With PBEsol, we obtain for Se-site As in ordered PbS0.75Se0.25 (space group P-1) (sublattice concentration 1/4) an a-axis lattice constant of 4.190 Å, a b-axis lattice constant of 9.392 Å, a c lattice constant of 11.11 Å, a mean dopant–neighbour distance over the 6 closest atoms of 2.941 Å and a change in average atomic volume of -1.096 %.
With PBEsol, we obtain for SrMoF6 (space group I4/m) an a-axis lattice constant of 6.140 Å, a c lattice constant of 8.699 Å, a crystal density of 3.013 g/cm3, a mean NN distance of 2.006 Å and a minimum interatomic distance of 1.950 Å.
Calculations on Au substituting for Ge in GeS2 (space group P42/nmc) (1 in 8) with r²SCAN+D3(BJ) yield an a-axis lattice constant of 3.453 Å, a c lattice constant of 11.27 Å, a mean dopant–neighbour distance over the 4 closest atoms of 2.375 Å and a change in average atomic volume of 0.393 %.
Calculations on Ga-site Ge (site 1 of 6) in Ga6AlP3As4 (space group Imm2) (sublattice concentration 1/12) with r2SCAN yield an a-axis lattice constant of 3.968 Å, a b-axis lattice constant of 3.945 Å, a c lattice constant of 38.96 Å, a mean dopant–neighbour distance over the 4 closest atoms of 2.455 Å and a change in average atomic volume of 0.551 %.
Calculations on Zr2GaN (space group R-3m) with r2SCAN yield an a-axis lattice constant of 3.265 Å, a c lattice constant of 20.88 Å, a crystal density of 6.882 g/cm3, a mean NN distance of 2.430 Å and a mean Ga–neighbor distance (12 nearest neighbors) of 3.084 Å.
Calculations on P-site Se in BaScP2O8 (space group P-3m1) (sublattice concentration 1/6) with r2SCAN yield an a-axis lattice constant of 5.311 Å, a c lattice constant of 7.441 Å, a mean dopant–neighbour distance over the 4 closest atoms of 1.635 Å and a change in average atomic volume of 1.462 %.
Calculations on Ba2SrB2O6 (space group C2/m) with r2SCAN yield an a-axis lattice constant of 9.827 Å, a b-axis lattice constant of 5.492 Å and a c lattice constant of 6.897 Å.
In the lab, TaCr2 (Fd-3m) shows a = 6.961 Å (C15 Cu2Mg type, low-temperature phase). With r2SCAN, we obtain for TaCr2 (space group Fd-3m) an a-axis lattice constant of 6.882 Å.
With PBEsol, we obtain for Nb5WMn4 (space group P4/mmm) an a-axis lattice constant of 3.066 Å, a c lattice constant of 15.38 Å, a crystal density of 9.968 g/cm3, a mean NN distance of 2.649 Å and a minimum interatomic distance of 2.637 Å.
Calculations on La-site Y (site 2 of 3) in La2O3 (space group R-3) (sublattice concentration 1/12) with r2SCAN yield an a-axis lattice constant of 6.209 Å, a c lattice constant of 16.55 Å, a mean dopant–neighbour distance over the 6 closest atoms of 2.323 Å and a change in average atomic volume of -2.063 %.
With r2SCAN, we obtain for N-site C (6-fold site) in Ca3NbN3 (space group Cmcm) (sublattice concentration 1/12) an a-axis lattice constant of 8.881 Å, a b-axis lattice constant of 10.71 Å, a c lattice constant of 5.078 Å, an average distance from the impurity site to its closest neighbour of 1.967 Å and a change in average atomic volume of 1.139 %.
Calculations on Al-site Sn (next to 12 Ag) in Ag7Al3 (space group P-1) (sublattice concentration 1/9) with r2SCAN yield an a-axis lattice constant of 4.118 Å, a b-axis lattice constant of 5.719 Å, a c lattice constant of 7.650 Å, a mean dopant–neighbour distance over the 12 closest atoms of 2.947 Å and a change in average atomic volume of 1.754 %.
Calculations on SnPtSe4 (space group P-3m1) with rev-vdW-DF2 yield an a-axis lattice constant of 3.826 Å and a c lattice constant of 11.04 Å.
Calculations on NbSn (space group Cmcm) with r2SCAN yield an a-axis lattice constant of 3.636 Å, a b-axis lattice constant of 10.20 Å, a c lattice constant of 13.32 Å, a crystal density of 8.533 g/cm3, a mean NN distance of 2.846 Å and a minimum interatomic distance of 2.814 Å.
Calculations on Sr2Cu4InGe3 (space group P-4m2) with r2SCAN yield an a-axis lattice constant of 4.297 Å and a c lattice constant of 10.41 Å.
With r2SCAN, we obtain for LaY2Lu3O9 (space group Cm) an a-axis lattice constant of 14.06 Å, a b-axis lattice constant of 3.472 Å and a c lattice constant of 8.626 Å.
When Ba3CrN3 (P63/m) is measured, a = 8.201, c = 5.497 Å (single crystal, single-crystal X-ray diffraction). Calculations on Ba3CrN3 (space group P63/m) with r2SCAN yield an a-axis lattice constant of 8.339 Å and a c lattice constant of 5.446 Å.
Calculations on Si-site Ge (site 1 of 3) in Zr2Co3Si5 (space group C2/c) (sublattice concentration 1/20) with r2SCAN yield an a-axis lattice constant of 12.01 Å, a b-axis lattice constant of 9.327 Å, a c lattice constant of 5.477 Å, a mean dopant–neighbour distance over the 4 closest atoms of 2.300 Å and a change in average atomic volume of 0.500 %.
Calculations on GaSn7Si6Ge10 (space group P1) (two solute atoms far from each other) with r2SCAN yield an a-axis lattice constant of 10.70 Å, a b-axis lattice constant of 10.70 Å, a c lattice constant of 10.98 Å and a minimum distance between the two gallium atoms of 4.644 Å.
Calculations on N-site P (next to 6 Zr) in ordered Hf0.25Zr0.75N (space group P4/mmm) (sublattice concentration 1/16) with r2SCAN yield an a-axis lattice constant of 3.268 Å, a c lattice constant of 9.248 Å, a mean dopant–neighbour distance over the 6 closest atoms of 2.438 Å and a change in average atomic volume of 3.370 %.
With r2SCAN, we obtain for Hg-site Mg in RhHg2 (space group P4/mmm) (sublattice concentration 1/16) an a-axis lattice constant of 4.575 Å, a c lattice constant of 3.027 Å, a mean dopant–neighbour distance over the 10 closest atoms of 2.955 Å and a change in average atomic volume of -0.574 %.
With r2SCAN, we obtain for La4PdSn3 (space group Pmm2) an a-axis lattice constant of 4.570 Å, a b-axis lattice constant of 4.602 Å and a c lattice constant of 11.76 Å.
Calculations on O-site F in haydeeite (MgH6Cu3O6Cl2) (sublattice concentration 1/18) with HSE06 yield an a-axis lattice constant of 6.306 Å, a c lattice constant of 5.826 Å, an average distance from the impurity site to its closest neighbour of 0.979 Å and a change in average atomic volume of 0.681 %.
Calculations on Ta5Sn (space group Cmmm) with r2SCAN yield an a-axis lattice constant of 4.614 Å, a b-axis lattice constant of 13.73 Å, a c lattice constant of 3.494 Å, a crystal density of 15.36 g/cm3, a mean NN distance of 2.847 Å and a minimum interatomic distance of 2.829 Å.
Calculations on Hf-site Ta in Hf2Pt2AlSb (space group Fdd2) (sublattice concentration 1/8) with r2SCAN yield an a-axis lattice constant of 8.839 Å, a b-axis lattice constant of 8.845 Å, a c lattice constant of 12.51 Å, a mean dopant–neighbour distance over the 10 closest atoms of 2.939 Å and a change in average atomic volume of -0.607 %.
Calculations on Cu-site Li in Sc5Fe2Cu (space group Fmmm) (sublattice concentration 1/4) with r2SCAN yield an a-axis lattice constant of 9.562 Å, a b-axis lattice constant of 9.569 Å, a c lattice constant of 13.28 Å, a mean dopant–neighbour distance over the 8 closest atoms of 3.012 Å and a change in average atomic volume of 1.715 %.
Calculations on a thin film exposing the (100) face of ScGeTe (slab thickness of about 10 Å, surface indexed in the ordered cell) with PBEsol yield an a-axis lattice constant of 3.833 Å, a b-axis lattice constant of 8.683 Å, a mean NN distance of 2.781 Å and a vertical distance between the top and bottom atoms of 8.203 Å.
With r2SCAN, we obtain for Hf6Zr2Mn (space group P-62m) an a-axis lattice constant of 8.262 Å and a c lattice constant of 3.241 Å.
With r2SCAN, we obtain for CdHfBi (space group Fmmm) (remark: doubtful: the k-mesh, or the interpolation on it, may be too coarse) an a-axis lattice constant of 6.334 Å and a b-axis lattice constant of 6.369 Å.
With HSE06, we obtain for Ag substituting for Si (site 2 of 2) in SiO2 (space group Cc) (1 in 12) an a-axis lattice constant of 5.085 Å, a b-axis lattice constant of 8.793 Å, a c lattice constant of 8.444 Å, a mean dopant–neighbour distance over the 4 closest atoms of 2.020 Å and a change in average atomic volume of 1.479 %.
With r2SCAN, we obtain for PdAu2Zn2 (space group R-3m) an a-axis lattice constant of 4.309 Å, a c lattice constant of 14.42 Å, a crystal density of 13.56 g/cm3, a mean NN distance of 2.626 Å and a minimum interatomic distance of 2.618 Å.
Calculations on Ba2Pt6AlP (space group R-3m) with r2SCAN yield an a-axis lattice constant of 6.544 Å, a c lattice constant of 17.05 Å, a crystal density of 11.84 g/cm3, a mean NN distance of 2.584 Å and a minimum interatomic distance of 2.373 Å.